Calculated properties

At the HSE06 level, beta-VO(PO4) shows a ΔH_f of -2.33 eV per atom. In experiments on VO(PO4) (phase not stated), the formation enthalpy is -1658.5 kJ/mol (298 K).

According to r2SCAN, BiCH3Cl2 (Cm) has a max ν_NQR(²⁰⁹Bi) of 312.8 MHz.

According to HSE06, Zn2PdBr6 (C2) has a calculated bandgap energy of 2.60 eV.

According to r2SCAN+rVV10, GaAlHfS5 (P-3m1) has a crystal density of 4.32 g/cm^3, an energy above the lowest-energy combination of other phases of 19 meV/atom and a cohesive energy of 4.91 eV per atom.

According to self-consistent phonons (a learned potential corrected by PBEsol, on DFT's structure as the potential relaxed it when warm), LiMg4In (Amm2) (temperature: 300) has a static ω_min in the superlattice (300 K, SCPH, PBEsol-corrected MLIP) of 31 cm⁻¹, a static SCPH frequency of the lowest cell-doubling mode at 300 K with a PBEsol-corrected potential of 52 cm⁻¹, a static frequency of the lowest zone-centre optic mode at 300 K from SCPH using a potential corrected to PBEsol of 108 cm⁻¹, a degree of anharmonicity at 300 K from SCPH with a PBEsol-corrected machine-learning potential of 0.29, an atomic volume at 300 K from SCPH with a PBEsol-corrected machine-learning potential of 22.03 Å3/atom and a lattice vibrational contribution to the free energy at 300 K within SCPH on a PBEsol-corrected potential of -20.3 meV/atom.

At the PBEsol level, La2NiGa10 (I4/mmm) shows a fully quasi-harmonic average linear thermal expansivity at 300 K using the PBEsol functional of 16.1 ×10⁻⁶ K⁻¹, a proportion of the expansion from γ > 0 modes offset by γ < 0 modes at 300 K in PBEsol of 0.0 % and a PBEsol product Bα_L² of the 0 K bulk modulus and the squared mean linear expansivity at 300 K of 17.8 J/(m³ K²).

At the r2SCAN level, SrPb3 (Pm-3m) shows a volume per atom of 31.3 Å3/atom. As measured, SrPb3 (P4/mmm) has a volume of 30.84 Å³/atom (diffraction).

At the r2SCAN+U level, NiTiO3 (R3c) shows a ΔH_f of -2.47 eV per atom. Experiment gives NiTiO3 (R-3) a formation enthalpy of -1202 kJ/mol (298 K, Kubaschewski's thermochemical tables).

According to r2SCAN, PbNbS2 (P63/mmc) has a crystal density of 6.83 g/cm^3 and a density of states at the Fermi level of 0.26 per eV per atom.

At the r2SCAN level, CsAu3 (R-3m) shows a net spin moment of 0.00 Bohr magnetons per atom.

According to rev-vdW-DF2, ordered In0.5Ga0.5Se0.5S0.5 (P-3m1) has a net spin moment of 0.00 Bohr magnetons per atom.

According to r2SCAN+rVV10, Hf3Cd2B4 (P-3m1) has a hyperbolic window width ΔE of 0.00 eV, a metric chroma (C*) of 3, a color coordinate L* of 80, a color coordinate a* of 1, a CIELAB b* of 3 and a smallest principal value of ħω_p of 2.43 eV.